- Hg<sub>2</sub>ZnSSe<sub>2</sub> (Cm), (010) slab, 4.2 Å film: GGA-PBEsol ionization energy 5.61 eV
- Ga<sub>3</sub>Al<sub>3</sub>N<sub>5</sub>P (P3m1): GGA-PBEsol density of states within about 0.4 eV of the Fermi level 0.064 states/eV per atom
- NbNiSi (F-43m), (110) surface, 4.0 Å film: r²SCAN calculated band gap 0.00 eV
- zinc-blende InP (F-43m), (110) slab, 8.3 Å film: HSE06@PBE calculated smallest direct gap 1.971 eV; vs experiment: bulk InP (F-43m): band gap = 1.41 eV (direct)
- Hf<sub>3</sub>C<sub>2</sub>N (Immm), (001) slab, 4.8 Å film: GGA-PBEsol density of states within about 0.2 eV of the Fermi level 0.623 states/eV per atom
- C15 NbCr2 (Fd-3m): r²SCAN (remark: doubtful) density of states within about 0.4 eV of the Fermi level 0.931 states/eV per atom
- orthorhombic AgCuAs₂S₂ (100) (Pmn2₁), 3.8 Å film: RPBE (remark: doubtful: it includes the strain energy of another functional's geometry) surface energy 0.20 J/m²
- GeSiO4 (I41md), (110) surface, 4.3 Å film: GGA-PBEsol ionization energy 8.68 eV
- AlB<sub>3</sub>P<sub>4</sub> (P-43m): LDA highest zone-centre vibration of the computed cell 707.6 cm⁻¹, energy of mixing from BP and AlP in the F-43m structure 258.8 meV/atom
- NiFe (C2/m): LDA magnetic moment 1.62 μB per atom; vs experiment: Fe0.5Ni0.5 (alloy, Fm-3m): saturation moment per atom = 1.65 μB (magnetisation)
- CuPt-ordered GaAlAs<sub>2</sub>, (11-20) slab, 8.0 Å film: GGA-PBEsol surface energy 0.75 J/m²
- Y<sub>2</sub>Ni<sub>2</sub>BiSb (R3m): BLYP hole mass (harmonic mean over directions) 0.215 m_e
- MgTaVO<sub>6</sub> (Amm2): HSE06 (remark: doubtful: it includes the strain energy of another functional's geometry) energy of mixing from MgV2O6 and MgTa2O6 in the Amm2 structure 15.27 meV/atom
- Mn<sub>2</sub>AlAs (P2<sub>1</sub>), silicon replacing aluminum (Si<sub>Al</sub>), 25% Si: GGA-PBEsol net spin moment of the cell 14.68 μB, largest spin moment on one atom 2.365 μB
- PtS, (101) surface slab, about 9 Å thick: SCAN calculated band gap 0.51 eV
- 2Ha-TaSe<sub>2</sub>, neutral oxygen interstitial defect (O<sub>i</sub>), 24-atom cell: r²SCAN+D3(BJ) largest shift of a host atom 0.565 Å